Computed values

[vdW-DF-cx] ScGe2TaO8 (I-4m2): mean atomic volume = 11 A^3/atom
[GGA-PBEsol] Li2SrPbBi2 (P-3m1): mean atomic volume = 27 A^3/atom
[TPSS] tetragonal W3Nb2Zr (P4/mmm): mean atomic volume = 17 A^3/atom
[HSE06+D3] ScSCl (Pmmn): mean atomic volume = 24 A^3/atom
[PET-MAD-S 1.6+D3(BJ) (machine-learned potential)] normal spinel Al2MgO4, -0.8% biaxial strain parallel to (111): mean atomic volume = 9 A^3/atom [observed: unstrained Al2MgO4 (Fd-3m): volume 9.87 Å³/atom (diffraction)]
[HSE] Mg3Zr2TiN6 (C2/m): mean atomic volume = 11 A^3/atom
[r²SCAN] cubic ZrHf3N (Pm-3m): mean atomic volume = 18 A^3/atom
[MACE-MPA-0 (machine-learned potential)] Mg2CdIr9 (Imm2): mean atomic volume = 15 A^3/atom
[HSE] trigonal FeKO6Cl (P312): mean atomic volume = 13 A^3/atom
[GGA-PBEsol] rhombohedral B5As2P3 (R3m): mean atomic volume = 12 A^3/atom
[LDA] tetragonal ordered Sn0.3Si0.7 (I-4m2), -0.5% biaxial strain parallel to (001): mean atomic volume = 23 A^3/atom
[vdW-DF2] OsSi4Sb4 (P1): mean atomic volume = 26 A^3/atom
[MACE-MPA-0 (machine-learned potential)] Y6ZnAg (I4/mmm): mean atomic volume = 28 A^3/atom
[SevenNet-0 (machine-learned potential)] Pb3In2O5Se (P4/mmm): mean atomic volume = 18 A^3/atom
[SOGGA11] tetragonal Ti2W2GeSi7 (P4mm): mean atomic volume = 15 A^3/atom
[PET-OMAD-S (machine-learned potential)] SrZn2Al2 (Fmmm): mean atomic volume = 20 A^3/atom